DyZrSb (I4/mmm, #139) by r2SCAN+rVV10 -> volume 25.0 Å³/atom
2H-NbSe2 (P63/mmc), no spin by r2SCAN+D4 -> volume 22.3 Å³/atom; vs observed: NbSe2 (P63/mmc): volume = 21.44 Å³/atom (diffraction)